Computed values

1. Hf3Br2Cl4 (space group P3m1, #156): HSE06+D3 volume 22.4 Å³/atom
2. ZrSnPtS6 (space group P3m1), +1% biaxial strain in the (0001) plane: HSE06+D3 volume 21.9 Å³/atom
3. Rb2ScSbTe4 (space group P2/m, #10): vdW-DF-cx volume 35.4 Å³/atom
4. ScB12 (space group Fm-3m), at 4.5 GPa: BEEF-vdW volume 7.7 Å³/atom; vs observed: ScB12 (Fm-3m) at ambient pressure: volume = 7.80 Å³/atom (diffraction)
5. ilmenite-type magnesium metagermanate, uniaxially strained by -0.5% along [1-100]: rigid-ion Morse (force field) volume 9.9 Å³/atom; vs observed: unstrained MgGeO3 (R-3): volume = 9.67 Å³/atom (diffraction)
6. tantalum(V) oxide (space group Pmmn, #59): PET-OMat-S+D3(BJ) (machine-learned potential) volume 14.0 Å³/atom; vs observed: Ta2O5 (Pmmm): volume = 12.73 Å³/atom (diffraction)
7. Mn5Pt (space group P-62m, #189): OFR2 volume 11.1 Å³/atom
8. PtPdGeSi (space group Pm, #6), uniaxially strained by +2% along [001]: r2SCAN meta-GGA volume 15.7 Å³/atom
9. tetragonal calcium titanium oxide perovskite, uniaxially strained by -0.75% along [001]: r2SCAN meta-GGA volume 11.2 Å³/atom; vs observed: unstrained CaTiO3 (I4/mcm): volume = 11.76 Å³/atom (298 K, diffraction)
10. Ta5Nb (space group P-3m1, #164), uniaxially strained by -1.5% along [0001]: DFT (PBEsol) volume 17.6 Å³/atom
11. HgVS2 (space group Pmc2_1, #26), spin-polarized, FM: rVV10 volume 20.6 Å³/atom
12. TiRu2MoN4 (space group P-3m1): SevenNet-0 (machine-learned potential) volume 10.8 Å³/atom